DFT (PBEsol) gives MnCrP₂ in P6₃/mmc a calculated Eg of 0.00 eV.

hybrid DFT (HSE06) predicts that Cr₄CoNiB₄ in Pmmm (+2% biaxial strain in the (100) plane) has a calculated Eg of 0.00 eV.

HSE12s predicts that Li₈Pb in I4/mmm has a calculated Eg of 0.00 eV.

GLLB-SC gives BaPbPCl in R3m a calculated Eg of 2.50 eV.

GLLB-SC gives Ba2SiSSe3 in P21/m a calculated Eg of 4.31 eV.

DFT (r2SCAN) predicts that Pb4HgSe2Te3 in I4mm has a calculated Eg of 0.00 eV.

HSE06+D3 predicts that C₁₅H₁₀O₂ in P-1 (at 3 GPa) has a calculated Eg of 2.27 eV.

WC gives InS (indium monosulfide) in I4/mmm (remark: doubtful: the gap is so narrow that the bands may be crossed or inverted) a calculated Eg of 0.03 eV. As measured, InS (Pnnm) has a band gap of 1.9 eV (single crystal, 300 K, optical measurements).

r2SCAN+rVV10 gives V₂Pd in Cmmm a calculated Eg of 0.00 eV.

LDA (VWN) gives BaAg₅ in P6/mmm a calculated Eg of 0.00 eV.

hybrid DFT (HSE06) gives Y₂SnTe₄ in Cm (at 1.5 GPa) a calculated Eg of 0.95 eV.

PBEsol+SOC gives MoCo5Si4 in P4/mmm (on the lattice of MoRu5Si4) a calculated Eg of 0.00 eV.

hybrid DFT (HSE06) gives BaLaMn₂S₅ in P4/mmm (+1.5% biaxial strain in the (001) plane, other dimensions held) a calculated Eg of 0.00 eV.

HSEsol gives Ga₂AlPAs₂ in Imm2 a calculated Eg of 1.99 eV.

DFT (PBEsol) predicts that LaY₃Hf₄O₁₄ in R-3m (-1% biaxial strain in the (0001) plane) has a calculated Eg of 3.41 eV.

DFT (PBEsol) gives CrSn in P212121 a calculated Eg of 0.00 eV.

DFT (r2SCAN) predicts that MgCN₂ (magnesium cyanamide) in R-3m has a calculated Eg of 4.29 eV.

hybrid DFT (HSE06) predicts that Li₂HgSiSSe₃ in Cm has a calculated Eg of 2.27 eV.

HSE06+D3(BJ) gives KOsOCl₄ in C2/m (+1.6% uniaxial strain along [010]) a calculated Eg of 0.00 eV.

BLYP gives Y₃AgPd₂Si₂Ge in Amm2 (+3% uniaxial strain along [100], other dimensions held) a calculated Eg of 0.00 eV.

hybrid DFT (HSE06) predicts that Mo7Co in Im-3m has a calculated Eg of 0.00 eV.

hybrid DFT (HSE06) predicts that Pt₂S₂SeTe in P2₁/m has a calculated Eg of 0.00 eV.

DFT-LDA predicts that W₂CrSe₄Te₂ in P3m1 (+1.5% biaxial strain in the (0001) plane) has a calculated Eg of 0.54 eV.

hybrid DFT (HSE06) predicts that LuPd₂Sb in Fm-3m has a calculated Eg of 0.00 eV.

DFT (r2SCAN) gives an atomically thin sheet of WMoS₃Te (+1.6% biaxial strain in its plane) a calculated Eg of 1.13 eV.

DFT (r2SCAN) predicts that In₅PAs₄ in I-4 (at 3 GPa) has a calculated Eg of 0.52 eV.

hybrid DFT (HSE06) predicts that InGaAs2 in P3m1 has a calculated Eg of 0.53 eV. In the lab, Ga0.5In0.5As (alloy, F-43m) shows a band gap of 0.81 eV.

hybrid DFT (HSE06) gives CsRbPdSe₂ in C2/m (C2/m order with 36% unlike pairs) a calculated Eg of 1.88 eV.

DFT-LDA predicts that h-BN in P63/mmc (-1.2% uniaxial strain along [1-100]) has a calculated Eg of 3.43 eV. Experimentally, unstrained BN (hexagonal, P63/mmc) has a band gap of 6.4 eV (approximate).

hybrid DFT (HSE06) gives Y₃ScGa₂Se₆ in Cm (+1.6% biaxial strain in the (100) plane) a calculated Eg of 0.00 eV.

WC predicts that InGaS₃ in P6₁ (+1% biaxial strain in the (0001) plane) has a calculated Eg of 2.03 eV. As measured, unstrained InGaS3 (P61) has a band gap of 2.73 eV (imaging spectroscopic ellipsometry).

hybrid DFT (HSE06) gives WCr₂PtN in P4/mmm a calculated Eg of 0.00 eV.